DFT results

TlAgS (Pnma) | r²SCAN | elastic shear modulus: 11 GPa | elastic modulus (E): 29 GPa
W<sub>4</sub>FeB<sub>4</sub> (Immm) | r²SCAN | bulk modulus B: 320 GPa
MgGaAlO4 (P4122), (110) surface | r²SCAN | ionization potential (IP): 6.50 eV
W<sub>2</sub>Be<sub>2</sub>C<sub>3</sub> (P6<sub>3</sub>/mmc) | r²SCAN (remark: metallic, and in good metals electrons carry most of the heat) | mean sound velocity (Debye average): 5.36 km/s | maximum sound velocity over all directions: 7.93 km/s | minimum sound velocity over all directions: 4.59 km/s | polycrystalline acoustic impedance: 88.9 MRayl | minimum lattice thermal conductivity at 300 K (Cahill model): 1.65 W m⁻¹ K⁻¹
Rh2O3 (Pbca) | r²SCAN | maximum directional lattice thermal conductivity at 300 K from the Boltzmann transport equation with r2SCAN: 49.86 W m⁻¹ K⁻¹
hexagonal AgMo₂NbTe₆ (#193) | r2SCAN+rVV10 | calculated band gap: 0.71 eV
Ti5Sn2H8 (I4/mmm) | r²SCAN | ρ: 5.26 g/cm3 | E<sub>coh</sub>: 3.65 eV per atom | density of states at the Fermi level: 0.628 per eV per atom
Mg<sub>2</sub>SiO<sub>4</sub> (R-3) | r²SCAN | calculated band gap: 4.95 eV; vs measured: Mg2SiO4 (Pnma): optical gap = 8.4 eV (optical absorption and reflectivity)